crystal; symmetry; case; experiment; method; remark; result
InAlTe2; P-6m2; -; -; r2SCAN+D3(BJ); -; "theoretical density 4.902 g/cm^3; average nearest-neighbor distance 2.712 Å; lattice parameter a 4.189 Å; unit-cell parameter c 17.70 Å; mean bond length at the Al site for 4-fold coordination 2.666 Å"
ordered In₀.₅Al₀.₂₅Ga₀.₂₅P(010) surface; Cm; 6.1 Å slab; -; DFT-r2SCAN; -; E_vac − E_CBM 4.73 eV
MgSiO₃(112̄0) surface; R3c; 7.3 Å slab; -; DFT-r2SCAN; -; surface energy per unit area 1.26 J/m^2
Heusler Co₂MnSi; -; -; ordered moment 3.57 μB (Heusler, for Mn); RPBE; -; "electronic DOS in a window of about ±0.4 eV centered on the Fermi energy 0.346 states/eV per atom; spin polarization near E_F 68.98 %; maximum local spin moment 2.882 μ_B"
PtPdGe₂; Pmn2₁; -; -; r2SCAN+rVV10; -; calculated band gap E_g 0.00 eV
Sc2Ge2Te5; P-3m1; As substituting for Te (next to 6 Ge), 1 in 20; -; DFT (LDA); doubtful: it includes the strain energy of another functional's geometry; substitutional energy 0.38 eV
ordered AlP₀.₅As₀.₅(112̄0) surface; R3m; 9.9 Å slab; -; revTPSS; doubtful: it includes the strain energy of another functional's geometry; surface energy per unit area 0.83 J/m^2
PtLi₂H₄; I4/mmm; In substitutional on Pt (In_Pt), 1 in every 4 substituted; -; DFT-PBEsol; -; substitutional energy 2.88 eV
ZnCdMgO₃; P3̄m1; neutral Cd-on-Mg antisite defect (Cd_Mg), 48-atom cell, chemical potentials of the pure elements; -; DFT-PBEsol; doubtful: it includes the strain energy of another functional's geometry; E_f 3.62 eV
GeTi₂O₆(001) surface; C2; 17.8 Å slab; -; DFT-PBEsol; -; "average nearest-neighbor distance 1.749 Å; distance between the top and bottom atomic planes of the slab 17.46 Å; smallest interatomic separation 1.637 Å"
ordered Zr₀.₂₅Ti₀.₇₅O₂; C222; Ta substitutional on Ti (Ta_Ti) (site 1 of 2), 1 in every 9 substituted; -; DFT-PBEsol; doubtful; "total magnetic moment per cell 0.333 μ_B; maximum local spin moment 0.049 μ_B"
TaHfSi(010) surface; Ima2; 9.5 Å slab; -; DFT-PBE; -; electronic DOS in a window of about ±0.2 eV centered on the Fermi energy 0.835 states/eV per atom
CuPdSi₂Ge₂; R3m; Sb substitutional on Si (Sb_Si) (10-fold site), 1 in every 8 substituted; -; DFT-PBE; -; "lattice parameter a 4.286 Å; unit-cell parameter c 19.79 Å; avg. dopant–NN distance (10 neighbors) 2.891 Å; lattice volume change on a per-atom basis 3.243 %"
CuAl4; Immm; (001) surface, 21.1 Å film; -; EAM (force field); -; surface energy per unit area 1.02 J/m^2
InGaAl4P6; P3m1; -; -; GW (G0W0@PBE); -; calculated band gap E_g 1.82 eV
ordered In₀.₅Ga₀.₅Se; P3̄m1; two-dimensional crystal, N = 2 layers; -; DFT (LDA); -; E_vac − E_CBM 4.60 eV
In2Ga2PAs3; Cm; (010) surface, 6.2 Å film; -; DFT-PBEsol; -; E_vac − E_CBM 4.75 eV
Ag₂Pd(100) surface; C2/m; 16.9 Å slab; -; DFT-PBEsol; -; electronic DOS in a window of about ±0.2 eV centered on the Fermi energy 0.331 states/eV per atom
Co(111) surface; Fm3̄m; 6.0 Å slab; Co (Fm-3m): mean surface energy 1.95 J/m² (solid at melting point); DFT (LDA); doubtful: it includes the strain energy of another functional's geometry; surface energy per unit area 3.02 J/m^2
glaserite-type K₁.₅Na₀.₅SeO₄; -; -; a = 5.906, c = 7.552 Å (diffraction); DFT-r2SCAN; -; "lattice parameter a 5.840 Å; unit-cell parameter c 7.478 Å"
Ge2TeSe; Pmc21; sheet, 3 layers; -; rev-vdW-DF2; -; m_h* (harmonic average over directions) 0.279 m0
BiPd; P63/mmc; (11-20) surface, 13.0 Å film; -; DFT-PBE; -; "average nearest-neighbor distance 2.818 Å; distance between the top and bottom atomic planes of the slab 10.79 Å; smallest interatomic separation 2.759 Å"
ordered W₀.₅Mo₀.₅N; P3m1; O substitutional on N (O_N) (site 4 of 4), O doping level: 25%; -; DFT (LDA); -; electronic DOS in a window of about ±0.4 eV centered on the Fermi energy 0.506 states/eV per atom
CoPd3Ag5Sn3; P3m1; -; -; MACE-MPA-0 (machine-learned potential); -; "elastic modulus C11 142.9 GPa; elastic modulus C12 79.37 GPa; elastic modulus C13 60.63 GPa; elastic modulus C33 138.0 GPa; elastic modulus C44 12.33 GPa; Γ-point frequency of the computational cell's topmost phonon branch 164.8 cm^-1"